Calculated properties

| formula | symmetry | theory | remark | result | experiment |
|---|---|---|---|---|---|
| InAuS2 | R-3m | r2SCAN | - | magnetic moment 0.0 μB/atom | - |
| VTi2SrNaSiO10 | C2 | r2SCAN | - | D_calc 3.76 g/cm³; decomposition energy ΔE_d (compound minus competing phases) 19 meV per atom; cohesion energy 6.18 eV/atom | - |
| BN | P-6m2 | optB86b-vdW | - | atomic volume 9 Å3/atom | BN (F-43m): volume 5.91 Å³/atom (diffraction) |
| Rb2MgSiO4 | I-4 | LDA | - | formation enthalpy -2.7 eV/atom | - |
| Pt3Mg2LiSb3 | P3m1 | r2SCAN | - | smallest eigenvalue of the plasma frequency tensor 5.31 eV; α_sol (flat surface) 31 %; plasmonic figure of merit −ε′/ε″ at 633 nm 2.42; reflectance (633 nm) 78 %; light transmittance τ_v of a layer of thickness 10 nm under daylight illumination 75 % | - |
| Li2BrO4Cl | Cm | r2SCAN+rVV10 | - | formation enthalpy -0.8 eV/atom | - |
| PbGe2Br3Cl3 | P3 | optB86b-vdW | - | D_calc 4.55 g/cm³ | - |
| Zn2NH2F3 | Pc | r2SCAN+rVV10 | - | calculated minimum vertical gap between the valence and conduction bands 3.80 eV | - |
| Ga4ThY | P6/mmm | r2SCAN | - | magnetic moment 0.0 μB/atom | - |
| Pb2LiRbTe3 | R3m | r2SCAN | - | static dielectric constant 25 | - |
| ThBa2PoO6 | P21/c | r2SCAN | - | magnetic moment 0.0 μB/atom | - |
| ZnBeRh2 | P4/mmm | phonons alone in PBEsol, at 300 K | - | electron mean free path λ (300 K) 9.2 nm | - |
| Sr2TcRh4B4 | Fmmm | PBEsol | the magnetic order is undecided | magnetic moment 0.0 μB/atom | - |
| W4Cd3Se8Br6 | P312 | r2SCAN+rVV10 with independent particles and HSE06's gap, at long wavelengths | - | zero-frequency birefringence at the independent-particle level 0.466; long-wavelength refractive index (IPA) 2.76 | - |
| HgAs2O6 | P-31m | HSE06 | - | calculated minimum vertical gap between the valence and conduction bands 3.52 eV | - |
| CaSc4P4 | I4/mmm | PBEsol, at 300 K with vibrations | - | PBEsol volume at 300 K including vibrational effects 20.82 Å3/atom | - |
| InMgF3 | Pm-3m | r2SCAN | - | formation enthalpy -3.0 eV/atom | - |
| Cs2GeBrCl3 | Aem2 | r2SCAN | - | calculated minimum vertical gap between the valence and conduction bands 2.25 eV | - |
| La | Fm-3m | a learned potential, at 300 K with vibrations, on a structure that the potential relaxed and DFT didn't | - | V(300 K) from an ML potential including phonons 37.08 Å3/atom | La (P63/mmc): volume 37.42 Å³/atom (diffraction) |
| 1H-AlCaSi | - | r2SCAN | - | D_calc 2.36 g/cm³; decomposition energy ΔE_d (compound minus competing phases) -3 meV per atom; cohesion energy 3.89 eV/atom; DOS at E_F 0.32 per eV per atom | - |
| CuRaSF | P4/nmm | r2SCAN+rVV10 | - | magnetic moment 0.0 μB/atom | - |
| SrZnO2 | P4/mmm | HSE06 | - | calculated minimum vertical gap between the valence and conduction bands 1.03 eV; D_calc 5.55 g/cm³; decomposition energy ΔE_d (compound minus competing phases) 176 meV per atom | SrZnO2 (Pnma): band gap 3.95 eV (nanostructure, optical absorption edge) |
| cuprite (Cu2O) | - | r2SCAN | - | average lattice thermal conductivity κ_L at 300 K without isotope scattering (Boltzmann transport equation, r2SCAN) 3.88 W m⁻¹ K⁻¹; four-phonon contribution to the total scattering rate of heat-carrying phonons at 300 K (BTE, r2SCAN) 27 % | - |
| NaSH | Imm2 | HSE06 | - | calculated minimum vertical gap between the valence and conduction bands 4.50 eV | - |